First-principles data

alpha-Na2CO3 was studied in hybrid DFT (HSE06), where its volume per atom equals 12.3 Å3/atom. Experimentally, Na2CO3 (C2/m) has a volume of 11.52 Å³/atom (diffraction).
Within r2SCAN, averaged at 300 K, scheelite-type ZrSiO4 is found to have an average effective mass of holes of 2.21 m_e.